Simulation summary

We ran r²SCAN on SrZn5Bi4 (No. 164) and found that its density of states within about 0.2 eV of the Fermi energy is 0.227 states/eV per atom.

We ran WC on Mn5Co (P-62m) (+3% shear strain between [0001] and [11-20]) and found that its density of states within about 0.2 eV of the Fermi energy is 1.250 states/eV per atom.

When Ca5Al4Sn (No. 123) is calculated with r²SCAN, the density of states within about 0.2 eV of the Fermi energy is 0.409 states/eV per atom.

We ran LDA on K2ZrTaC6 (No. 225) (remark: doubtful) and found that its density of states within about 0.2 eV of the Fermi energy is 0.606 states/eV per atom.

We ran rev-vdW-DF2 on oxygen (O) (No. 139) and found that its density of states within about 0.2 eV of the Fermi energy is 0.406 states/eV per atom and its avg. Fermi velocity vF is 5.362 10⁵ m/s.

When TiMoMn4 (No. 216) (+1.6% biaxial strain in (001), no Poisson relaxation) is calculated with GGA-PBEsol (remark: doubtful: the average over energy may be far from the value at the Fermi level itself, and can even change the other way), the density of states within about 0.2 eV of the Fermi energy is 1.659 states/eV per atom.

We ran BEEF-vdW on PtCo (No. 166) (with the lattice vectors of PtRu) and found that its density of states within about 0.2 eV of the Fermi energy is 1.230 states/eV per atom, its avg. Fermi velocity vF is 3.498 10⁵ m/s, its DOS spin polarization near EF is -68.90 % and its largest on-site spin moment is 1.975 μB. Experimentally, PtCo (P4/mmm) has an ordered moment of 1.7 μB (for Co, on a powder).

When MoSi3C4 (No. 38) (pressurized to 6 GPa) is calculated with BEEF-vdW, the density of states within about 0.2 eV of the Fermi energy is 0.293 states/eV per atom.